Computed values

A sheet of Bi₂Te₂Se was studied in WC, where its theoretical E_g (direct) equals 1.205 eV.

SnSi₄C₅ (P3m1) was studied in RPBE, where its theoretical E_g (direct) equals 2.587 eV.

Within PBE, InGaZnO4 (R3m) (-1.5% uniaxial strain along [0001]) is found to have a theoretical E_g (direct) of 1.414 eV. Experimentally, unstrained InGaZnO4 (R-3m) has a band gap of 3.27 eV (powder, optical gap).

AlYN₂ (C2/m) was studied in vdW-DF-cx, where its theoretical E_g (direct) equals 0.621 eV.

Within PBEsol+D3, AlGa₅P₆ (P3m1) is found to have a theoretical E_g (direct) of 1.319 eV.

sellaite (MgF₂) (-2.4% biaxial strain in the (001) plane) was studied in GW (G0W0@LDA), where its theoretical E_g (direct) equals 11.95 eV. As measured, unstrained MgF2 (P42/mnm) has an optical gap of 11.8 eV (single crystal, approximate one-photon absorption edge).

WO₃ (Cmcm) (+4.5% shear strain between [001] and [100]) was studied in HSE06@PBE, where its theoretical E_g (direct) equals 3.003 eV. Measurements on unstrained WO3 (P21/c) find a smallest direct gap of 3.5 eV (direct optical gap, photoelectrochemical).

A sheet of Ga₂SeS (-2% biaxial strain in its plane) was studied in revPBE, where its theoretical E_g (direct) equals 2.551 eV.